First-principles data

1. Y3Mn2Bi3O14 [R-3m]: PBE+U volume 13.8 Å³/atom
2. copper (Cu) [Fm-3m]: DFT-r2SCAN volume 11.5 Å³/atom [lab value: volume 11.50 Å³/atom (diffraction)]
3. Ti3VO8 [Cmmm], (100) in-plane biaxial strain of -2.4%: MACE-MPA-0 (machine-learned potential) volume 10.2 Å³/atom
4. Be15Hf6Ni8 [Fm-3m]: DFT-PBE volume 11.3 Å³/atom
5. ordered Zr0.8Hf0.2O2 [Immm], at p = 12 GPa: DFT-r2SCAN volume 10.5 Å³/atom
6. CsCl-type HfOs: DFT-PBEsol volume 16.7 Å³/atom [lab value: volume 16.99 Å³/atom (diffraction)]
7. In2GaAs3 [P3m1]: DFT-PBE volume 27.7 Å³/atom
8. selenium (Se) [P3_121], (0001) in-plane biaxial strain of -0.75%: r2SCAN+D3(BJ) (remark: doubtful: it relaxed to a cell whose proportions differ from the given one's by over 8%) volume 26.6 Å³/atom [lab value: unstrained Se (P3121): volume 26.10 Å³/atom (diffraction)]
9. Sr2HfRuO6 [C2/m]: DFT-r2SCAN volume 12.9 Å³/atom
10. ordered W0.5Mo0.5O3 [P4mm], (001) in-plane biaxial strain of -2%: MACE-MPA-0 (machine-learned potential) volume 14.3 Å³/atom
11. hexagonal zinc telluride [P6_3mc], (0001) in-plane biaxial strain of +0.5%: DFT-PBE volume 29.7 Å³/atom [lab value: unstrained ZnTe (P63mc): volume 27.59 Å³/atom (diffraction)]
12. ordered AlP0.6As0.2Sb0.2 [R3m]: GFN1-xTB (tight binding) volume 22.1 Å³/atom